Computed values

1. SnTe₃O₈ [Ia-3]: r2SCAN first-order pressure coefficient of the electronic gap 94.3 meV/GPa, calculated band gap volume deformation potential -3.37 eV, calculated hydrostatic deformation potential of the lowest direct gap (dE/d ln V) -3.36 eV, bulk modulus 35.7 GPa
2. CaFeAsF [P4/nmm]: r2SCAN first-order pressure coefficient of the electronic gap -34.7 meV/GPa, calculated band gap volume deformation potential 2.47 eV, calculated hydrostatic deformation potential of the lowest direct gap (dE/d ln V) 2.49 eV, volume scaling exponent of the magnetic moment 0.51, bulk modulus 71.1 GPa [lab value: CaFeAsF (Cmme): bulk modulus = 89.4 GPa (powder, 40 K, synchrotron XRD in helium)]
3. ordered Ba₀.₅Sr₀.₅As [P-62m]: r2SCAN+rVV10 first-order pressure coefficient of the electronic gap 9.4 meV/GPa, calculated band gap volume deformation potential -0.38 eV, calculated hydrostatic deformation potential of the lowest direct gap (dE/d ln V) 0.46 eV, bulk modulus 40.4 GPa
4. Ca₂WMoO₆ [P2₁/c]: r2SCAN+U first-order pressure coefficient of the electronic gap -7.7 meV/GPa, calculated band gap volume deformation potential 1.35 eV, calculated hydrostatic deformation potential of the lowest direct gap (dE/d ln V) 1.55 eV, volume scaling exponent of the magnetic moment 0.29, bulk modulus 175 GPa
5. Cu₂MgSnSe₄ [Pmn2₁]: r2SCAN first-order pressure coefficient of the electronic gap 44.4 meV/GPa, calculated band gap volume deformation potential -2.60 eV, calculated hydrostatic deformation potential of the lowest direct gap (dE/d ln V) -2.60 eV, bulk modulus 58.6 GPa
6. Tl₂SnCl₆ [Fm-3m]: r2SCAN+rVV10 first-order pressure coefficient of the electronic gap -129 meV/GPa, calculated band gap volume deformation potential 2.95 eV, calculated hydrostatic deformation potential of the lowest direct gap (dE/d ln V) 1.44 eV, bulk modulus 22.9 GPa
7. Mn3FeCr8O16 [Cm]: r2SCAN+U first-order pressure coefficient of the electronic gap -0.2 meV/GPa, calculated band gap volume deformation potential 0.04 eV, volume scaling exponent of the magnetic moment 0.23, bulk modulus 189 GPa
8. Ba₈In₈O₁₉ [Cm]: r2SCAN first-order pressure coefficient of the electronic gap 47.7 meV/GPa, calculated band gap volume deformation potential -4.59 eV, bulk modulus 96.1 GPa
9. BaCuScSeS₂ [Cmcm]: r2SCAN first-order pressure coefficient of the electronic gap -4.9 meV/GPa, calculated band gap volume deformation potential 0.28 eV, calculated hydrostatic deformation potential of the lowest direct gap (dE/d ln V) -0.33 eV, bulk modulus 57.2 GPa
10. RbCaBr2Cl [P4/mbm]: r2SCAN+rVV10 first-order pressure coefficient of the electronic gap 121 meV/GPa, calculated band gap volume deformation potential -2.99 eV, calculated hydrostatic deformation potential of the lowest direct gap (dE/d ln V) -2.16 eV, bulk modulus 24.8 GPa
11. C₁₀H₉ClO₃ [P-1]: r2SCAN+rVV10 first-order pressure coefficient of the electronic gap -72.6 meV/GPa, calculated band gap volume deformation potential 0.98 eV, calculated hydrostatic deformation potential of the lowest direct gap (dE/d ln V) 1.02 eV, bulk modulus 13.4 GPa
12. Na₂Mn₂(C₂O₄)₃·2H₂O [P2₁/c]: r2SCAN+U+rVV10 first-order pressure coefficient of the electronic gap -113 meV/GPa, calculated band gap volume deformation potential 2.81 eV, calculated hydrostatic deformation potential of the lowest direct gap (dE/d ln V) 2.68 eV, volume scaling exponent of the magnetic moment 0.01, bulk modulus 24.9 GPa
13. C₂₂H₁₈CdN₈O₈ [P-1]: r2SCAN+rVV10 first-order pressure coefficient of the electronic gap -104 meV/GPa, calculated band gap volume deformation potential 1.74 eV, calculated hydrostatic deformation potential of the lowest direct gap (dE/d ln V) 1.89 eV, bulk modulus 16.7 GPa
14. C₉H₈N₂O₆ [P-1]: r2SCAN+rVV10 first-order pressure coefficient of the electronic gap -87.2 meV/GPa, calculated band gap volume deformation potential 1.17 eV, calculated hydrostatic deformation potential of the lowest direct gap (dE/d ln V) 1.02 eV, bulk modulus 13.4 GPa
15. BaAgCuS2 [Cmme]: r2SCAN first-order pressure coefficient of the electronic gap -48.3 meV/GPa, calculated band gap volume deformation potential 2.58 eV, calculated hydrostatic deformation potential of the lowest direct gap (dE/d ln V) 1.99 eV, bulk modulus 53.5 GPa
16. CaLaAgFeO6 [P1]: r2SCAN+U first-order pressure coefficient of the electronic gap -38.8 meV/GPa, calculated band gap volume deformation potential 4.48 eV, calculated hydrostatic deformation potential of the lowest direct gap (dE/d ln V) 4.40 eV, volume scaling exponent of the magnetic moment 0.04, bulk modulus 115 GPa
17. Ba8Hf3Sb4O24 [I4/mmm]: r2SCAN first-order pressure coefficient of the electronic gap 69.4 meV/GPa, calculated band gap volume deformation potential -9.76 eV, bulk modulus 141 GPa
18. AgZnGaSe3 [Cm]: r2SCAN+rVV10 first-order pressure coefficient of the electronic gap 50.6 meV/GPa, calculated band gap volume deformation potential -3.17 eV, calculated hydrostatic deformation potential of the lowest direct gap (dE/d ln V) -3.17 eV, bulk modulus 62.6 GPa
19. Au₂O(TeO₃)₂ [Pba2]: r2SCAN+rVV10 first-order pressure coefficient of the electronic gap -37.2 meV/GPa, calculated band gap volume deformation potential 1.32 eV, calculated hydrostatic deformation potential of the lowest direct gap (dE/d ln V) 1.37 eV, bulk modulus 35.6 GPa
20. MnWO3F2 [Cmcm]: r2SCAN+U first-order pressure coefficient of the electronic gap -54.0 meV/GPa, calculated band gap volume deformation potential 4.81 eV, calculated hydrostatic deformation potential of the lowest direct gap (dE/d ln V) 4.81 eV, volume scaling exponent of the magnetic moment 0.05, bulk modulus 89.1 GPa
21. SrPdF₄ [I4/mcm]: r2SCAN first-order pressure coefficient of the electronic gap 3.9 meV/GPa, calculated band gap volume deformation potential -0.28 eV, calculated hydrostatic deformation potential of the lowest direct gap (dE/d ln V) -0.28 eV, bulk modulus 72.8 GPa
22. CoN₂F₂ [P-3m1]: r2SCAN+rVV10 first-order pressure coefficient of the electronic gap 2.0 meV/GPa, calculated band gap volume deformation potential -0.04 eV, calculated hydrostatic deformation potential of the lowest direct gap (dE/d ln V) 0.03 eV, volume scaling exponent of the magnetic moment 0.00, bulk modulus 20.9 GPa
23. ZnGaVO4 [C2/m]: r2SCAN+U first-order pressure coefficient of the electronic gap 1.3 meV/GPa, calculated band gap volume deformation potential -0.25 eV, volume scaling exponent of the magnetic moment 0.16, bulk modulus 191 GPa
24. monoclinic BaBiO₃ [C2/m]: r2SCAN first-order pressure coefficient of the electronic gap 1.9 meV/GPa, calculated band gap volume deformation potential -0.22 eV, calculated hydrostatic deformation potential of the lowest direct gap (dE/d ln V) -1.30 eV, bulk modulus 118 GPa [lab value: bulk modulus = 157 GPa (high-pressure X-ray diffraction)]
25. PbBi6Te10 [R-3m]: r2SCAN+rVV10 first-order pressure coefficient of the electronic gap -111 meV/GPa, calculated band gap volume deformation potential 3.26 eV, calculated hydrostatic deformation potential of the lowest direct gap (dE/d ln V) 3.26 eV, bulk modulus 29.3 GPa
26. BaGd2PdO5 [P4/mbm]: r2SCAN first-order pressure coefficient of the electronic gap 20.2 meV/GPa, calculated band gap volume deformation potential -2.85 eV, calculated hydrostatic deformation potential of the lowest direct gap (dE/d ln V) -2.95 eV, volume scaling exponent of the magnetic moment 0.02, bulk modulus 141 GPa
27. Mg3PN [P4/mbm]: r2SCAN first-order pressure coefficient of the electronic gap -2.4 meV/GPa, calculated band gap volume deformation potential 0.24 eV, calculated hydrostatic deformation potential of the lowest direct gap (dE/d ln V) 0.24 eV, bulk modulus 98.8 GPa
28. C₁₂H₈Cu₂N₄S₃ [P2/c]: r2SCAN+rVV10 first-order pressure coefficient of the electronic gap 23.2 meV/GPa, calculated band gap volume deformation potential -0.35 eV, calculated hydrostatic deformation potential of the lowest direct gap (dE/d ln V) -0.35 eV, bulk modulus 15.0 GPa
29. Na₂B₂O₄(OH)₄·6H₂O [P-1]: r2SCAN+rVV10 first-order pressure coefficient of the electronic gap 61.1 meV/GPa, calculated band gap volume deformation potential -1.94 eV, calculated hydrostatic deformation potential of the lowest direct gap (dE/d ln V) -1.99 eV, bulk modulus 31.7 GPa
30. antiperovskite Rb₃AuO [Pm-3m]: r2SCAN+rVV10 first-order pressure coefficient of the electronic gap -77.9 meV/GPa, calculated band gap volume deformation potential 1.57 eV, calculated hydrostatic deformation potential of the lowest direct gap (dE/d ln V) 1.39 eV, bulk modulus 20.1 GPa
31. AgFe(CO3)2 [R-3]: r2SCAN+U first-order pressure coefficient of the electronic gap -45.6 meV/GPa, calculated band gap volume deformation potential 3.48 eV, calculated hydrostatic deformation potential of the lowest direct gap (dE/d ln V) 3.60 eV, volume scaling exponent of the magnetic moment 0.05, bulk modulus 76.3 GPa
32. Mn(SO4)(OH)·2H2O [P21/c]: r2SCAN+U+rVV10 first-order pressure coefficient of the electronic gap 67.2 meV/GPa, calculated band gap volume deformation potential -3.17 eV, calculated hydrostatic deformation potential of the lowest direct gap (dE/d ln V) -3.18 eV, volume scaling exponent of the magnetic moment 0.09, bulk modulus 47.2 GPa